DFT results

crystal	symmetry	theory	result	experiment
intermetallic LaPd3Au2	P6/mmm, #191	r2SCAN	mass density 12.11 g/cm³; average nearest-neighbor distance 2.811 Å; cell length a 5.498 Å; c-axis length 4.464 Å; average distance from the La site to its 18 nearest neighbors 3.419 Å	-
F2H3Na5	C2/m, #12	r2SCAN	mass density 1.995 g/cm³; average nearest-neighbor distance 2.328 Å; cell length a 11.02 Å; b 3.324 Å; c-axis length 8.145 Å; angle β between the conventional lattice vectors a and c 119.5 deg	-
Ag2AsN4P	I-4, #82	r2SCAN	mass density 6.598 g/cm³; average nearest-neighbor distance 1.849 Å; cell length a 4.967 Å; c-axis length 7.706 Å; mean nearest-neighbour (NN) distance of phosphorus for a coordination number of 4 1.648 Å; mean nearest-neighbour (NN) distance of arsenic for a coordination number of 4 1.791 Å	-
intermetallic BaAg2Sn2	I4/mmm, #139	r2SCAN	mass density 7.255 g/cm³; average nearest-neighbor distance 2.996 Å; cell length a 4.844 Å; c-axis length 11.52 Å; average distance from the Sn site to its 5 nearest neighbors 2.830 Å	density 7.47 g/cm³ (ThCr2Si2 type, X-ray density, X-ray diffraction), a = 4.81, c = 11.35 Å (diffraction)
barium lutetium oxide BaLu2O3	P-3m1, #164	PBEsol	mass density 10.03 g/cm³; average nearest-neighbor distance 2.351 Å; cell length a 3.427 Å; c-axis length 8.717 Å; average distance from the Lu site to its 6 nearest neighbors 2.313 Å	-
lutetium indium tungsten oxide Lu5InWO12	P1, #1	r2SCAN	mass density 9.368 g/cm³; average nearest-neighbor distance 2.051 Å; cell length a 6.238 Å; b 6.347 Å; c-axis length 6.372 Å; average distance from the In site to its 7 nearest neighbors 2.344 Å	-
cesium tin bromide CsSnBr3	R-3c, #167	HSE06	mass density 4.093 g/cm³; average nearest-neighbor distance 3.111 Å; cell length a 8.307 Å; c-axis length 20.01 Å; average distance from the Sn site to its 6 nearest neighbors 2.946 Å	-
SbTeCl	C2/m	r2SCAN+D3(BJ)	mass density 5.080 g/cm³; average nearest-neighbor distance 2.854 Å; cell length a 13.29 Å; b 4.111 Å; c-axis length 8.538 Å; angle β between the conventional lattice vectors a and c 127.0 deg	-
Y6Al2C	Fm-3m	r2SCAN	mass density 4.357 g/cm³; average nearest-neighbor distance 2.618 Å; cell length a 9.704 Å; average distance from the C site to its 6 nearest neighbors 2.386 Å	-
Hf3S4Se2	P3m1, #156	r2SCAN+D3(BJ)	mass density 6.509 g/cm³; average nearest-neighbor distance 2.569 Å; cell length a 3.669 Å; c-axis length 17.98 Å; average distance from the Hf site to its 6 nearest neighbors 2.583 Å	-
Cd3BeS3Te	P3m1	r2SCAN	mass density 4.761 g/cm³; average nearest-neighbor distance 2.422 Å; cell length a 4.092 Å; c-axis length 13.71 Å; average distance from the Be site to its 4 nearest neighbors 2.341 Å	-
intermetallic ScTiCo4Al2	P4/mmm, #123	r2SCAN	mass density 6.314 g/cm³; average nearest-neighbor distance 2.520 Å; cell length a 4.139 Å; c-axis length 5.873 Å; average distance from the Co site to its 14 nearest neighbors 2.706 Å	-